Calculated properties

When LuMg2TaO6 (space group Cm) is calculated with HSE06, the heat of formation is -2.96 eV per atom. When BaTaPN4 (space group I-4) is calculated with r²SCAN, the heat of formation is -1.20 eV per atom. When AgCoF3 (space group Pnma) is calculated with r²SCAN+U, the heat of formation is -1.89 eV per atom. When Y2C6Te3 (space group P-3m1) is calculated with r²SCAN+rVV10, the heat of formation is -0.72 eV per atom. When Ba2Mn3CuSb4 (space group I-42d) is calculated with PBE, the heat of formation is -0.39 eV per atom. We ran r²SCAN on RbCuNpS3 (space group Cmcm) and found that its heat of formation is -1.55 eV per atom. We ran r²SCAN on rock-salt scandium arsenide and found that its heat of formation is -1.59 eV per atom. As measured, it has a formation enthalpy of -272.7 kJ/mol (NaCl type, 298 K). When Tl2PtBrCl3 (space group Amm2) is calculated with r²SCAN+rVV10, the heat of formation is -0.90 eV per atom. We ran r²SCAN on Cs2MnGeCl6 (space group Fm-3m) and found that its heat of formation is -1.72 eV per atom. We ran r²SCAN+U on MnGeO4 (space group Cmmm) and found that its heat of formation is -1.88 eV per atom. When GdPd6Pt (space group Fm-3m) is calculated with PBE, the heat of formation is -0.45 eV per atom. When nickel monoboride (space group P213) is calculated with r²SCAN, the heat of formation is -0.04 eV per atom. Experimentally, NiB (Cmcm) has a formation enthalpy of -46 kJ/mol (quoted from thermochemical reference data). We ran r²SCAN on SrPd3Ga2 (space group P6/mmm) and found that its heat of formation is -0.81 eV per atom. When Fe2OF4 (space group P-1) is calculated with r²SCAN+U, the heat of formation is -2.40 eV per atom. We ran rev-vdW-DF2 on BaPbO2 (space group Fdd2) and found that its heat of formation is -1.98 eV per atom. We ran r²SCAN+rVV10 on Ta3As2O10F (space group R3) and found that its heat of formation is -2.52 eV per atom.